formula	symmetry	case	observed	functional	remark	net magnetic moment μ [μB per atom]
ZrCoH₃ (zirconium cobalt hydride)	#63	shear strain of +2.25% between the [001] and [010] directions	-	PBE	-	0.2
Li2MnN2	P-3m1	-	-	AM05	-	0.6
SrCo₂As₂	#139	-	-	PBE	-	0.2
Mn₃AlC	#221	FM state	Mn3AlC (cubic perovskite, Pm-3m): saturation moment per atom = 0.75 μB	WC	-	0.7
Li₃Fe₄CdO₈	#12	-	-	r2SCAN	-	0.6
TiVO₄	#65	-	-	PBEsol	-	0.2
FeCu₃Co₄Mn₄Ni₄	#107	under an applied pressure of 10 GPa	-	r2SCAN	-	1.6
PtFeCo	#107	-	-	vdW-DF	-	1.6
MnO (manganese monoxide)	#166	under biaxial strain of -3% in the (0001) plane	-	PBE+U	-	0.0
MnCoNi₂	#47	ε_[001] = -4.5%, uniaxial	-	LDA	-	0.0
TiPSe₃	#148	-	-	LDA	-	0.0
La₂TiFeO₆	#123	-	-	r2SCAN	-	0.4
Gd₂O₂Se (gadolinium oxyselenide)	#139	with the lattice vectors of Gd₂O₂Te	-	r2SCAN	-	2.8
HfMn₆Ga₆	#191	with the lattice vectors of HfMn₆Sn₆	-	r2SCAN	-	1.6
Ag2NiSn	F-43m	on the lattice of Cu2NiSn	-	PW91	-	0.0
BaSrNiWO₆	#216	-	-	PBE	-	0.2
LuTiAl₂O₆	#123	-	-	PBEsol+U	-	0.1
GdRh4C	P6/mmm	-	-	PBE+U	-	1.2
double perovskite Ba₂ZnReO₆	-	-	net moment = 0.024 μB/atom (roughly, the net moment of a canted ferromagnet, at 2 K, by SQUID magnetometry, on a polycrystal)	PBE	-	0.1
calcite-type vanadium borate	#167	FM state	VBO3 (R-3c): net moment = 0.362 μB/atom (from static magnetisation)	vdW-DF-C09	-	0.4
NiMn	#123	-	-	r2SCAN	-	0.0
Co₈Si₃Ge	#6	FM state	-	PBE	-	0.3
MnAl (manganese aluminum)	#221	-	-	r2SCAN	not the ground state	0.0
MnS	R-3m	-0.8% biaxial strain in the (0001) plane	-	PBE	-	0.0
Co2PtAl4	Cm	-	-	r2SCAN	-	0.3
LiLa₄CoO₈	#65	-	-	r2SCAN	-	0.0
VWSe₂Te₂	#156	with the lattice vectors of NbWSe₂Te₂	-	PBE+D3(BJ)	-	0.1
FePtNi₆	#225	-	-	revPBE	-	0.9
RhPd₂Ni	#25	with the lattice vectors of CoPd₂Ni	-	LDA	-	0.0
PtTiSi	#216	-	-	r2SCAN	-	0.1
Heusler Co₂MnGa	#225	-	saturation moment per atom = 1.01 μB (cubic Heusler)	PBE	-	1.0
IrMn	#123	ε_[110] = +1.5%, uniaxial	-	PBEsol	doubtful	0.5